How well do first-principles methods describe NaAlSi (P4/nmm)?

Lattice constant c: measured: 7.363 Å (anti-PbFCl type, single crystal, single-crystal XRD); 7.379 Å (diffraction); 7.368 Å (tetragonal anti-PbFCl type, single crystal, single-crystal X-ray diffraction); 7.362 Å (polycrystal) | calculated: DFT-PBE 7.348 Å; DFT-r2SCAN 7.308 Å; DFT-PBEsol 7.297 Å; DFT (LDA) 7.187 Å
Debye temperature: measured: 385 K (tetragonal anti-PbFCl type, calorimetric, low-temperature heat capacity) | calculated: PET-OMAD-S (machine-learned potential) 387.1 K; DFT-PBEsol 379.2 K; SevenNet-l3i5 (machine-learned potential) 319.9 K; DFT-r2SCAN 439 K
Superconducting temperature: measured: 7 K (anti-PbFCl type) | calculated: DFT-r2SCAN 0 K
Resistivity at 300 K: measured: 1660 μΩ cm (tetragonal anti-PbFCl type, in the basal plane, 300 K, electrical transport); 19700 μΩ cm (tetragonal anti-PbFCl type, along c, 300 K, electrical transport) | calculated: DFT-r2SCAN 139.7 μΩ cm